First-principles data

compound; space group; case; experiment; method; remark; result
AlO4V; No. 63; -; -; PBEsol+U; -; volume 10.9 Å³ per atom
Cs2CoS2F; P-3m1; +2.25% uniaxial strain along [0001]; -; DFT (PBEsol); -; lowest q = 0 optical phonon frequency ν_opt (minus sign if imaginary) 46.27 cm⁻¹
AgO2Sb; No. 62; -; -; DFT (r2SCAN); -; "lowest q = 0 optical phonon frequency ν_opt (minus sign if imaginary) 27.79 cm⁻¹; relative permittivity εr (electronic contribution, averaged over directions) 5.454; orientationally averaged refractive index in the long-wavelength limit 2.335"
Al3As2BN2; No. 8; -; -; optB88-vdW; doubtful: it includes the strain energy of another functional's geometry; formation energy from the elements -0.66 eV/atom
Pb5SrTe6; No. 12; -; -; DFT (r2SCAN); -; volume 35.5 Å³ per atom
Bi4Ir4Se3Te; No. 146; -; -; optB88-vdW; -; electron effective mass m* 0.22 m_e
Hg4ZnS5; I-4m2; -; -; Stillinger-Weber (force field); without LO-TO splitting; highest optical phonon frequency at Γ 430 cm⁻¹
Cd2MgSeTe2; No. 8; at p = 8 GPa; -; hybrid DFT (HSE06); -; computed Eg (direct) 2.370 eV
Sc2PBi; P63/mmc; +1.5% biaxial strain in the (11-20) plane; -; DFT (r2SCAN); without LO-TO splitting; highest optical phonon frequency at Γ 303 cm⁻¹
CuGaRhTi; No. 119; lattice fixed to that of TiIrRhGa; -; hybrid DFT (HSE06); -; computed Eg 0.00 eV
hexagonal close-packed Lu; -; -; volume 29.50 Å³/atom (diffraction); hybrid DFT (HSE06); -; volume 30.6 Å³ per atom
Al4BiSb3; No. 107; -; -; rVV10; -; "crystallographic density Dx 4.952 g/cm3; mean nearest-neighbour (NN) spacing 2.811 Å; lattice parameter a 6.106 Å; c lattice constant 12.27 Å; mean Al-site bond distance (CN = 12) 3.398 Å"